Calculated properties

| Compound | Symmetry | System | measured | Theory | Remark | Result |
|---|---|---|---|---|---|---|
| Y2ZnGe3 | P-6m2 | - | - | optB88-vdW | doubtful: it includes the strain energy of another functional's geometry | ΔH_f -0.55 eV/atom |
| Au3Zn | P4/mmm | - | - | DFT (r2SCAN) | - | ΔH_f -0.13 eV/atom |
| TiRh4Pt | No. 216 | - | - | DFT (PBEsol) | - | ΔH_f -0.08 eV/atom |
| Na2GeBr3Cl | No. 38 | - | - | revTPSS | - | m_h* (harmonic average over directions) 1.495 mₑ |
| InGa3AlSb5 | No. 160 | (0001) biaxial strain, ε = +2% | - | GAM | - | mean atomic volume 33.8 Å³ per atom |
| Ca3Al2O6 | No. 139 | under 6 GPa | Ca3Al2O6 (Pm-3m) at ambient pressure: volume 13.43 Å³/atom (diffraction) | DFT (PBEsol) | - | mean atomic volume 11.0 Å³ per atom |
| Cu2ZrTe3 | No. 12 | under 8 GPa | - | HSEsol | - | mean atomic volume 21.6 Å³ per atom |
| Ti2Pt2GePb | No. 160 | - | - | rev-vdW-DF2 | - | m_e* 0.75 mₑ |
| Cs2Rb2TlBr5 | No. 5 | - | - | HSE12s | - | transverse acoustic velocity v_T in polycrystalline form 1.236 km/s; Debye temperature (elastic) 116.1 K |
| LaScPtSi2 | No. 119 | - | - | DFT (PBEsol) | - | mean atomic volume 19.2 Å³ per atom |
| Rb2HfCl2I4 | No. 12 | - | - | hybrid DFT (HSE06) | - | computed band-gap energy 3.37 eV |
| AlGa4P4Sb | No. 160 | - | - | DFT-LDA | - | ΔH_f -0.36 eV/atom |
| SrAsH | No. 11 | - | - | MGGAC | - | computed min. direct gap 1.443 eV |
| WSe2 | No. 166 | - | WSe2 (P63/mmc): volume 20.26 Å³/atom (diffraction) | rVV10 | - | mean atomic volume 21.1 Å³ per atom |
| Au4In3GaO8 | No. 164 | - | - | PET-MAD-S 1.6 (machine-learned potential) | without LO-TO splitting | top zone-centre optical mode 676 1/cm |
| pyrite-type PtN2 | - | - | highest zone-centre phonon 892 cm⁻¹ (Raman) | DFT (r2SCAN) | without LO-TO splitting | top zone-centre optical mode 903 1/cm |
| Lu2NSeF | C2/m | - | - | r2SCAN+SOC | - | ΔH_f -2.61 eV/atom |
| PtAs2 | No. 15 | - | - | DFT (PBEsol) | doubtful | ε_s 27.9 |
| ScTaP2 | No. 166 | - | - | DFT (PBEsol) | - | lowest zone-center optical phonon frequency (negative if imaginary) 128.6 1/cm |
| Nb2WMo | No. 35 | - | - | DFT (PBEsol) | - | lowest zone-center optical phonon frequency (negative if imaginary) 96.59 1/cm; total EPC strength λ 0.327; electron mean free path (EMFP) at 300 K 11.90 nm |
| BaCu2SiS3Se | No. 1 | - | - | PET-MAD-S 1.6 (machine-learned potential) | - | incompressibility 40 GPa |
| rock salt SrS | No. 225 | - | a = 6.02 Å (cubic), density 3.7 g/cm³ (cubic, 288 K) | DFT (r2SCAN) | - | lattice parameter along the a axis 6.043 Å; calculated density 3.602 g cm⁻³; ⟨d_NN⟩ 3.022 Å; mean separation ⟨d⟩ between sulfur and its 6 closest neighbors 3.022 Å |
| RhPt3 | No. 123 | - | - | hybrid DFT (HSE06) | - | computed band-gap energy 0.00 eV |
| In4GaAs3Sb2 | R3m | at 6 GPa | - | HSE12s | - | mean atomic volume 27.3 Å³ per atom |
| Li3Lu2ScPt3Si3 | No. 44 | - | - | PET-OMAD-S (machine-learned potential) | - | G_Hill 37.16 GPa; VRH-averaged elastic modulus E 101.2 GPa; Poisson's ratio (Hill) 0.362; isotropic aggregate V_P 4.199 km/s; transverse acoustic velocity v_T in polycrystalline form 1.951 km/s; Debye temperature (elastic) 263.0 K |
| Mg2CdTe3 | No. 36 | - | - | r2SCAN+D3(BJ)-ATM | - | ΔH_f -0.87 eV/atom |
| Li2HgCl3I | P1 | - | - | DFT (PBEsol) | doubtful | m_h* (harmonic average over directions) 2.291 mₑ |
| Hf3NbS8 | No. 164 | - | - | rVV10 | - | mean atomic volume 21.9 Å³ per atom |
| CrMn2Ga | No. 225 | - | - | DFT-LDA | doubtful: it includes the strain energy of another functional's geometry | ΔH_f 0.47 eV/atom |
| WCuIrRh | I-4m2 | - | - | hybrid DFT (HSE06) | - | mean density of states in a window of roughly ±0.2 eV centred on E_F 0.332 states/eV per atom; mean Fermi velocity ⟨v_F⟩ 7.216 10⁵ m/s |
| InAu2Bi | No. 6 | under 2 GPa | - | DFT (PBEsol) | without LO-TO splitting | top zone-centre optical mode 129 1/cm |
| D022 TaPd3 | I4/mmm | +2.4% uniaxial strain along [100] | - | EAM (force field) | - | E_strain -2.845 meV per atom; stress along the uniaxial loading direction (positive for tension) -2.263 GPa |